DFT results

We ran PBEsol on monoclinic Mn3Fe2IrSi6 (C2/m) and found that its calculated VBM–CBM gap is 0.00 eV.

When trigonal Ti3V3C4 (P3m1) is calculated with r²SCAN, the formation energy from the elements is -0.65 eV atom⁻¹.

Experimentally, AgF (Fm-3m) has a volume of 14.89 Å³/atom (diffraction). We ran LDA on rock-salt AgF (Fm-3m) and found that its volume per atom is 13.8 Å3/atom.

We ran HSE12s on rhombohedral MnIr2Sn4 (R-3m) (remark: not the ground state; doubtful: it relaxed to a cell whose proportions differ from the given one's by over 8%) and found that its volume per atom is 20.0 Å3/atom.

When monoclinic HfZrI4Cl2 (C2) (-2% biaxial strain in the (001) plane) is calculated with LDA, the volume per atom is 31.1 Å3/atom.

In experiments on Mg3P2 (Ia-3), the band gap is 1.6 eV (approximate value). We ran HSE06 on monoclinic Mg3P2 (C2/m) and found that its calculated VBM–CBM gap is 2.04 eV.

We ran PBEsol on trigonal Ta3TiC2Pb2 (P3m1) (remark: without LO-TO splitting) and found that its highest optical phonon frequency at Γ is 670 cm⁻¹.

We ran r2SCAN+D3(BJ) on triclinic C7H6N4O (P-1) and found that its directional harmonic mean hole mass ⟨1/mh*⟩⁻¹ is 4.612 m0.